Computed values

We ran DFT-r2SCAN on a substitutionally disordered alloy of Ni₃Ge₀.₇₅Fe₀.₂₅ [Pm-3m, #221] and found that its volume is 11.0 A^3/atom.

When a substitutionally disordered alloy of MgSiₓGe₁₋ₓP₂ (x = 0.75) [I-42d, #122] is calculated with DFT-r2SCAN, the volume is 21.1 A^3/atom.

We ran r2SCAN+rVV10 on TeV [P4/nmm, #129] and found that its volume is 25.4 A^3/atom. In experiments on TeV (P63/mmc), the volume is 20.61 Å³/atom (diffraction).

We ran DFT-r2SCAN on a substitutionally disordered alloy of Cu₂Cd₀.₉₁₇Zn₀.₀₈₃GeSe₄ [I-42m, #121] and found that its volume is 23.0 A^3/atom.

When Gd₂O₆Ru [C2/c, #15] is calculated with DFT-r2SCAN, the volume is 13.1 A^3/atom.

We ran r2SCAN+rVV10 on SSe₃Sn₃ [P2₁/m, #11] and found that its volume is 26.2 A^3/atom.

We ran DFT-r2SCAN on a random alloy of Gd0.875Y0.125TaO4 [C2/c] and found that its volume is 12.6 A^3/atom.

We ran r2SCAN+rVV10 on BiSe₃Y [R3m, #160] and found that its volume is 28.6 A^3/atom.

When a random alloy of YV0.5Co0.5O3 [Pnma] is calculated with r2SCAN+U, the volume is 11.0 A^3/atom.

When a substitutionally disordered alloy of Y₁.₅In₄.₅WO₁₂ [R-3, #148] is calculated with DFT-r2SCAN, the volume is 12.7 A^3/atom.

We ran r2SCAN+rVV10 on As₂BaGe₂ [P4₂mc, #105] and found that its volume is 26.5 A^3/atom. Experimentally, it has a volume of 26.26 Å³/atom (diffraction).

When CoMnTe [Cmcm] is calculated with r2SCAN+rVV10, the volume is 19.0 A^3/atom.